formula & symmetry & observed & method & volume [Å³ per atom] \\
\hline
Ni2Pt7 intermetallic & P-31m, No. 162 & - & DFT (r2SCAN) & 14.6 \\
Ta22TlGa5SnC16 & R3m, No. 160 & - & DFT (r2SCAN) & 13.4 \\
lithium gold fluoride (LiAuF4) & Cmc2_1, No. 36 & LiAuF4 (C2/c): volume = 12.22 Å³/atom (diffraction) & r2SCAN+rVV10 & 12.5 \\
cadmium zinc oxide (Cd3ZnO4) & R-3m, No. 166 & - & r2SCAN+rVV10 & 12.0 \\